Simulation summary

| Formula | Space group | System | Functional | Result | observed |
|---|---|---|---|---|---|
| Ruddlesden-Popper Sr2TiO4 | I4/mmm | - | DFT-PBEsol | high-frequency dielectric constant ε$_{∞}$ 5.03 | electronic permittivity = 4.5 (powder, infrared reflectivity fit) |
| monoclinic silver orthovanadate | - | - | B3LYP | calculated E$_{gap}$ 2.9 eV | - |
| Ba$_{5}$Nb$_{4}$O$_{15}$ | P$\bar{3}$m1, #164 | r2SCAN-optimized structure | QSGW with the vertex | calculated min. direct gap 5.21 eV | smallest direct gap = 3.9 eV (powder, diffuse reflectance) |
| half-Heusler titanium nickel tin | - | - | vdW-DF3-opt2 | G$_{iso}$ 70.1 GPa; orientation-averaged Young's modulus 179 GPa; isotropic Poisson's ratio 0.274; elastic stiffness coefficient c$_{11}$ 231 GPa; elastic stiffness coefficient c$_{12}$ 81.9 GPa; elastic stiffness coefficient c$_{13}$ 81.9 GPa | shear modulus = 67.5 GPa (half-Heusler, isotropic polycrystal, printed as c44, RUS), Young's modulus = 171.6 GPa (half-Heusler, polycrystal, RUS), Poisson's ratio = 0.271 (half-Heusler, polycrystal, hot-pressed) |
| gadolinium monosilicide (GdSi) | Pnma, #62 | - | r2SCANh | spin contribution to the Gd magnetic moment 7.24 μB | - |
| L12 ThRh$_{3}$ | - | - | revTPSS | V/N 17 A^3/atom | volume = 17.82 Å³/atom (diffraction) |
| carlinite (thallium(I) sulfide) | - | geometry optimized at the r²SCAN+rVV10 level | HISS | calculated E$_{gap}$ 1.4 eV | band gap = 1.12 eV (anti-CdI2-type superstructure, optical absorption) |
| alpha-PdSn$_{2}$ | - | - | revPBE | lattice parameter along the a axis 6.635 Å; unit-cell parameter c 25.003 Å | a = 6.491, c = 24.353 Å (diffraction) |